Calculated properties

Task: estimate the PW91 result for tetragonal PbAl2BaO6 [#123].
Answer: V/N 11.8 A^3/atom

Q: What does GGA-PBE give for cubic PbGa3 [#221]?
A: The V/N is 22.8 A^3/atom.

Q: What does GGA-PBEsol give for orthorhombic Ti2ZrHfO8 [#21] (+2% uniaxial deformation along [010])?
A: The V/N is 12.8 A^3/atom.

Q: What does RPBE give for trigonal Mg3PSb [#156] (at 4 GPa)?
A: The V/N is 22.4 A^3/atom.

Task: estimate the GGA-PBEsol result for tetragonal HgCdTe2 [#115].
Answer: V/N 34.4 A^3/atom

Task: estimate the optB88-vdW result for hexagonal WSi2 [#191].
Answer: V/N 14.4 A^3/atom
Measurements on WSi2 (I4/mmm) find a volume of 13.48 Å³/atom (diffraction).

Task: estimate the rVV10 result for monoclinic SnHfSe2Te2 [#10].
Answer: V/N 30.6 A^3/atom

Task: estimate the rev-vdW-DF2 result for AlN [P63/mmc].
Answer: V/N 15.5 A^3/atom
Measurements on AlN (P63mc) find a volume of 10.43 Å³/atom (diffraction).

Q: What does PBE+SOC give for tetragonal TaGe [#119]?
A: The V/N is 18.1 A^3/atom.

Task: estimate the rev-vdW-DF2 result for trigonal Pt3Se4Te2 [#156] (+2% isotropic strain within the (0001) plane).
Answer: V/N 22.2 A^3/atom

Task: estimate the r²SCAN result for monoclinic NbTa3N4 [#5].
Answer: V/N 10.8 A^3/atom

Q: What does SevenNet-0 (machine-learned potential) give for cubic TaS2 [#205]?
A: The V/N is 18.9 A^3/atom.
In experiments on TaS2 (Fmm2), the volume is 35.06 Å³/atom (diffraction).